Calculated properties

PBEsol predicts that GaTi₂C MAX phase [P6₃/mmc, hexagonal] ((112̄0) in-plane biaxial strain of -1.5%) has an electronic DOS in a window of about ±0.2 eV centered on the Fermi energy of 0.335 states/eV per atom, a ΔE vs. the undeformed cell of 7.751 meV/atom and a mean in-plane normal stress in the tension-positive convention of -5.468 GPa.
HSE06 predicts that cubic Mg₂Ge (under uniaxial strain of -1% in the [001] direction) has a calculated bandgap energy of 0.46 eV. Experiment gives unstrained Mg2Ge (CaF2 type, Fm-3m) a band gap of 0.57 eV (indirect, optical).
PBEsol gives the zirconium sulfide ZrS [P6̄2m, hexagonal] an E_f of -1.50 eV per atom.
r²SCAN gives RhCo₂Ir₂Al₅ intermetallic [P4/mmm, tetragonal] (keeping the RhCo₂Ni₂Al₅ lattice) an incompressibility of 279 GPa.
PBEsol+DMFT gives Co2PdPtNi8 [C2/m] a highest long-lived on-site d-electron moment in the paramagnetic (PM) phase of 1.440 μB, a largest instantaneous d-shell moment m_inst of 1.817 μB and a QP mass enhancement of 2.759.
r²SCAN gives Nb2Se3 [P21/m] a unit-cell parameter a of 6.604 Å, a unit-cell parameter b of 3.471 Å, a unit-cell edge length c of 9.279 Å, a D_calc of 6.805 g/cm^3, an average nearest-neighbor distance ⟨dNN⟩ of 2.578 Å and an angle β between the conventional lattice vectors a and c of 104.1 degrees. Experiment gives it a = 6.503, b = 3.434, c = 9.215 Å (diffraction, on the paper's own axes) and a density of 7.012 g/cm³ (Mo2S3 type, X-ray density, X-ray diffraction).
HSE06 gives BaSiO₃ [Pm3̄m, cubic] (keeping the SrSiO₃ lattice) a calculated bandgap energy of 4.60 eV.
r2SCAN+rVV10 gives the chromium tungsten nitride CrWN₂ [Pmm2, orthorhombic] ((001) in-plane biaxial strain of -1.6%) an electronic DOS in a window of about ±0.2 eV centered on the Fermi energy of 0.606 states/eV per atom and an average electron speed at the Fermi level of 3.356 10⁵ m/s.
r²SCAN predicts that Zr4PbSiN2 [P2/m] has an incompressibility of 146 GPa.
PET-OMat-S (machine-learned potential) gives Ru₂CoNi₂Al₃ intermetallic [R3m, rhombohedral] (under uniaxial strain of +3% in the [11̄00] direction, other dimensions fixed) a ΔE vs. the undeformed cell of 10.12 meV/atom and a uniaxial normal stress (compression negative) of 8.262 GPa.
MACE-MPA-0 (machine-learned potential) predicts that Sn₆C₅Si₅ [P3m1, trigonal] has a volume of 18.7 Å^3/atom.
HISS gives the titanium gallium nitride Ti₃GaN₂ [P6₃/mmc, hexagonal] (P = 7.5 GPa) a calculated bandgap energy of 0.00 eV.